Computed values

| Crystal | Symmetry | Case | Functional | Remark | Result | measured |
|---|---|---|---|---|---|---|
| wurtzite zinc monosulfide | - | +0.75% biaxial strain in the (0001) plane | PBEsol on HSE06 bands+SOC | - | electron mobility at 300 K (mean over directions) 445.9 cm²/(V s); electron mobility at 300 K (in the strained plane, on average) 442.8 cm²/(V s); electron mobility at 300 K (normal to the strained plane) 452.0 cm²/(V s); hole mobility at 300 K (mean over directions) 37.67 cm²/(V s); hole mobility at 300 K (in the strained plane, on average) 39.91 cm²/(V s); hole mobility at 300 K (normal to the strained plane) 33.17 cm²/(V s) | unstrained ZnS (phase not stated): electron mobility = 180 cm²/(V s) (300 K, high purity); unstrained ZnS (β, zincblende, F-43m): hole mobility = 10 cm²/(V s) |
| rhombohedral YCu | R-3m | - | PBEsol | - | elastic constant C33 132.7 GPa; elastic constant C44 37.98 GPa; Poisson's ratio (Hill average) 0.286; longitudinal speed of sound in a polycrystal 4.539 km/s; transverse speed of sound in a polycrystal 2.485 km/s; elastic Debye temperature 303.5 K | YCu (Pm-3m): Poisson's ratio = 0.3 (from measured elastic constants); YCu (Pnma): Debye temperature = 260 K (calorimetric, calorimetry 2-80 K) |
| Cu2AlInTe4 | I-4 | - | PBEsol | doubtful: differences from other cells or methods may come from unequal k-meshes, smearings or other settings | mean linear thermal expansion coefficient at 300 K 6.868 10⁻⁶/K; mean Grüneisen parameter at 300 K 0.796 | - |
| rhombohedral ZnGeN2 (zinc germanium dinitride) | R-3m | - | PET-OMat-S (machine-learned potential) | - | energy of formation 0.18 eV per atom | - |
| rhombohedral AlBP2 | R3m | -1% uniaxial strain along [11-20] | PET-OMat-S (machine-learned potential) | - | mean lattice thermal conductivity at 300 K 60.97 W/(m K); lattice thermal conductivity across the c axis at 300 K 58.62 W/(m K); lattice thermal conductivity along the c axis at 300 K 65.65 W/(m K); mean lattice thermal conductivity at 300 K with a single isotope of each element 61.75 W/(m K) | - |
| cubic AuCuIn | F-43m | - | PET-OMat-S (machine-learned potential) | without LO-TO splitting | top optical phonon 142 cm⁻¹ | - |
| B2 cobalt monoaluminide | - | - | r2SCAN | - | volume 11.2 Å³ per atom | - |
| tetragonal In2SbAs | P-4m2 | - | PBEsol | - | bulk modulus 48 GPa | - |